First-principles data

| Formula | Space group | Case | Method | Remark | Result | measured |
|---|---|---|---|---|---|---|
| CdZn3O4 | P-4m2 | - | evGW0@PBEsol | - | calculated minimum direct energy gap 1.480 eV | CdZn3O4 (alloy, P63mc): band gap 2.46 eV (film, near-band-edge luminescence) |
| CsInC2S6 | R-3 | - | DFT-PBEsol | doubtful | mean electronic dielectric constant ε_∞ 5.703; n_∞ (orientational average) 2.388 | - |
| MgZnGa6 | P4/mmm | - | DFT-HSE06 | - | electronic density of states near the Fermi level (within about 0.2 eV) 0.325 states/eV per atom | - |
| MgZn₃Te₃Se | Amm2 | - | DFT-PBEsol | doubtful | static ε_r 11.1 | - |
| Ti3S2Se3Te | P3m1 | - | rVV10 | - | atomic volume 22.4 A^3/atom | - |
| Nb2CoSi2 | Immm | - | HISS | - | electronic density of states near the Fermi level (within about 0.2 eV) 0.403 states/eV per atom | - |
| Li₄Se₃S | P3m1 | strained +3.6% in shear between [0001] and [11-20] | DFT-HSE06 | - | calculated band gap E_g 1.32 eV | - |
| HfSSe | P3m1 | under 4 GPa | HSE06+D3(BJ) | - | calculated band gap E_g 0.62 eV | - |
| gallium aluminum nitride GaAlN₂ | R-3m | under 9 GPa | DFT-r2SCAN | - | lattice parameter a 2.889 Å; unit-cell parameter c 28.36 Å; ρ_calc 6.063 g/cm^3; nearest-neighbor distance averaged over all atoms 2.034 Å; shortest Ga nearest-neighbour distance 2.065 Å; longest Ga bond length in the first coordination shell 2.074 Å | - |
| vacancy-ordered double perovskite Cs2PbCl6 | Fm-3m | - | GW (G₀W₀@r2SCAN) | - | calculated band gap E_g 3.79 eV | - |
| TiNbCuAl₃ intermetallic | R3m | - | SCAN+rVV10 | - | electronic density of states near the Fermi level (within about 0.4 eV) 0.600 states/eV per atom | - |
| Rb₄HClBr₂ | P2/m | under uniaxial strain of -1% in the [001] direction | DFT-HSE06 | - | softest optical mode frequency at q = 0 (negative if unstable) 35.40 cm^-1 | - |
| Ba2MgCd3Ge4 | C222 | - | DFT-r2SCAN | - | electronic density of states near the Fermi level (within about 0.4 eV) 0.280 states/eV per atom; G_Hill 31.45 GPa; VRH-averaged elastic modulus E 78.34 GPa; ω_max(Γ) of the simulation cell 240.0 cm^-1; formation energy referenced to the I4/mmm phases of BaMg₂Ge₂ and BaCd₂Ge₂ -5.062 meV per atom; VRH Poisson's ratio 0.245 | - |
| potassium platinum sulfide K₂PtS₂ | Immm | biaxial ε_∥ = +2%, (010) plane | M06 | - | calculated minimum direct energy gap 4.048 eV | - |
| CaMgAu₂In₂ intermetallic | P-3m1 | - | DFT-PBEsol | - | atomic volume 21.7 A^3/atom | - |
| V₄SiS₈ | F-43m | - | PBEsol+DMFT | - | largest local d moment surviving at long times in the paramagnet 0.618 μ_B; largest instantaneous d-shell magnetic moment 1.879 μ_B; m*/m_band 1.755 | - |
| diyttrium carbide electride | R-3m | - | DFT-r2SCAN | - | electronic density of states near the Fermi level (within about 0.2 eV) 0.760 states/eV per atom; average v_F 2.259 10⁵ m/s; G_Hill 31.14 GPa; VRH-averaged elastic modulus E 80.81 GPa; c11 152.3 GPa; c12 49.01 GPa | - |
| Li2SiSeS2 | Cc | - | SevenNet-l3i5 (machine-learned potential) | - | G_Hill 13.35 GPa; VRH-averaged elastic modulus E 34.50 GPa; ω_max(Γ) of the simulation cell 553.9 cm^-1; formation energy referenced to the Cc phases of Li₂SiSe₃ and Li₂SiS₃ -6.553 meV per atom; VRH Poisson's ratio 0.292; polycrystalline longitudinal sound velocity 4.357 km/s | - |
| Ir2CdAl | P4/mmm | - | DFT-HSE06 | - | c13 156.2 GPa; c33 278.7 GPa; c44 121.3 GPa; VRH Poisson's ratio 0.289; polycrystalline longitudinal sound velocity 4.828 km/s; polycrystalline transverse sound velocity 2.629 km/s | - |
| B₄P₃N | Imm2 | biaxial ε_∥ = +1%, (010) plane | rVV10 | - | atomic volume 15.2 A^3/atom | - |
| NbRh | P2/m | at 9 GPa | DFT-PBEsol | - | electronic density of states near the Fermi level (within about 0.2 eV) 0.952 states/eV per atom | - |
| Ta₂CuAl intermetallic | I4/mmm | - | DFT-r2SCAN | - | ρλ perpendicular to the c-axis 8.400 10⁻¹⁶ Ω m²; ρ_0 × λ (∥ c) 28.53 10⁻¹⁶ Ω m² | - |
| chalcopyrite CuGaSe2 | I-42d | - | PET-OMat-S (machine-learned potential) | - | direction-averaged lattice contribution to the thermal conductivity at 300 K 6.095 W m-1 K-1; 300 K lattice thermal conductivity (LTC) transverse to the c axis 5.978 W m-1 K-1; κ_L along the c axis at 300 K 6.330 W m-1 K-1; directionally averaged lattice thermal conductivity at 300 K without isotope scattering 6.147 W m-1 K-1 | - |
| Mg2GeO4 | Fddd | - | DFT-r2SCAN | - | formation energy -2.48 eV/atom | - |